Crystal, Symmetry, System, Method, Average volume per atom [Å³/atom], experiment
FeCoB2, Pmn21, -1.5% biaxial strain in the (010) plane, DFT (PBEsol), 7.6, -
SiO2, No. 56, -, rigid-ion Morse (force field), 13.7, SiO2 (P3121): volume 12.62 Å³/atom (diffraction)
Li6CSe, P-6m2, at 6 GPa, PET-OMAD-S (machine-learned potential), 11.5, -
TaNbAsP, No. 7, biaxially strained by +1.6% in the (010) plane, DFT (PBE), 17.2, -